{"compound": "BaHfSe3", "space_group": "R-3c, rhombohedral", "method": "DFT (PBEsol)", "E_f [eV per atom]": -1.6}
{"compound": "Cd2Pb4S3SeTe2", "space_group": "Cm, monoclinic", "method": "DFT (PBEsol)", "E_f [eV per atom]": -0.4}
{"compound": "Co3MgNiSc", "space_group": "R3m, rhombohedral", "method": "vdW-DF2", "remark": "doubtful: it includes the strain energy of another functional's geometry", "E_f [eV per atom]": -0.3}
{"compound": "Mo2Si4TaV", "space_group": "Pmm2, orthorhombic", "method": "optPBE-vdW", "remark": "doubtful: it includes the strain energy of another functional's geometry", "E_f [eV per atom]": -0.2}
{"compound": "Hf2TiRh", "space_group": "P4/mmm", "method": "r2SCAN meta-GGA", "E_f [eV per atom]": -0.5}
{"compound": "CdCsKO2", "space_group": "C2/m, monoclinic", "method": "DFT (PBEsol)", "E_f [eV per atom]": -1.1}
{"compound": "Nb2RuAl3", "space_group": "P63/mmc", "method": "MS1", "remark": "doubtful: it includes the strain energy of another functional's geometry", "E_f [eV per atom]": -0.5}
{"compound": "As2Ga5P3", "space_group": "I-4m2, tetragonal", "method": "r2SCAN meta-GGA", "E_f [eV per atom]": -0.5}
{"compound": "AsLiO4Zn", "space_group": "I-4, tetragonal", "method": "SevenNet-l3i5+D3(BJ) (machine-learned potential)", "E_f [eV per atom]": -1.6}
{"compound": "BaH2CdO2Cl2", "space_group": "P3m1", "method": "rev-vdW-DF2", "E_f [eV per atom]": -1.7}
{"compound": "AgZrRuRh", "space_group": "F-43m", "method": "rSCAN", "E_f [eV per atom]": -0.2}
{"compound": "C15b Ni5Zr", "lab value": "formation enthalpy = -209.9 kJ/mol (powder, calorimetry)", "method": "RPA@PBEsol", "remark": "doubtful: it includes the strain energy of another functional's geometry", "E_f [eV per atom]": -0.3}
{"compound": "CaSr", "space_group": "R-3m, rhombohedral", "method": "DFT (PBEsol)", "E_f [eV per atom]": 0.0}
{"compound": "PdSi5W4", "space_group": "P4/mmm, tetragonal", "method": "DFT-LDA", "remark": "doubtful: it includes the strain energy of another functional's geometry", "E_f [eV per atom]": 0.0}
{"compound": "Al2Ga2InN5", "space_group": "Imm2, orthorhombic", "method": "DFT-LDA", "remark": "doubtful: it includes the strain energy of another functional's geometry", "E_f [eV per atom]": -1.0}
{"compound": "F6Rb3Zn", "space_group": "P-1, triclinic", "method": "vdW-DF-C09", "E_f [eV per atom]": -2.6}
{"compound": "Ti2TaCd", "space_group": "Fm-3m", "method": "MS-B86bl", "E_f [eV per atom]": 0.1}
{"compound": "HgCd3SeTe3", "space_group": "P3m1", "method": "r2SCAN+rVV10", "remark": "doubtful: it includes the strain energy of another functional's geometry", "E_f [eV per atom]": -0.5}
{"compound": "Hf2TaZr", "space_group": "Fm-3m, cubic", "method": "DFT (PBEsol)", "E_f [eV per atom]": 0.2}
{"compound": "Cd2Cl6Mn", "space_group": "P-31m, trigonal", "method": "r2SCAN+rVV10", "E_f [eV per atom]": -1.5}
{"compound": "Au2BaNi", "space_group": "R-3m, rhombohedral", "method": "r2SCAN meta-GGA", "E_f [eV per atom]": -0.4}
{"compound": "H4Li2Pt", "space_group": "I4/mmm, tetragonal", "method": "r2SCAN meta-GGA", "E_f [eV per atom]": -0.5}
{"compound": "CsNa2Sc3Se6", "space_group": "Cm, monoclinic", "method": "DFT (PBEsol)", "E_f [eV per atom]": -1.5}
{"compound": "BaCa3Pd", "space_group": "Pm-3m, cubic", "method": "SCAN+rVV10", "E_f [eV per atom]": -0.3}
{"compound": "AlAsGa3P3", "space_group": "Pmm2, orthorhombic", "method": "HSE06 hybrid DFT", "E_f [eV per atom]": -0.5}
{"compound": "Mg4N6PSb", "space_group": "Cm, monoclinic", "method": "HSE06 hybrid DFT", "remark": "doubtful: it includes the strain energy of another functional's geometry", "E_f [eV per atom]": -0.7}
{"compound": "CaO2Zn", "space_group": "P3_121, trigonal", "method": "optB86b-vdW", "E_f [eV per atom]": -2.3}
{"compound": "As2Ga2NbTi", "space_group": "P4mm, tetragonal", "method": "DFT (PBEsol)", "E_f [eV per atom]": -0.5}
{"compound": "AgNi3Ru2", "space_group": "P4/mmm, tetragonal", "method": "DFT-LDA", "E_f [eV per atom]": 0.2}
{"compound": "IrMo2Ni", "space_group": "Pmm2, orthorhombic", "method": "HSE06 hybrid DFT", "E_f [eV per atom]": -0.1}
{"compound": "InRu2Zr", "space_group": "Fm-3m, cubic", "method": "DFT (PBEsol)", "E_f [eV per atom]": -0.4}
{"compound": "LaGaOSe2", "space_group": "Aem2", "method": "HSE06 hybrid DFT", "E_f [eV per atom]": -1.9}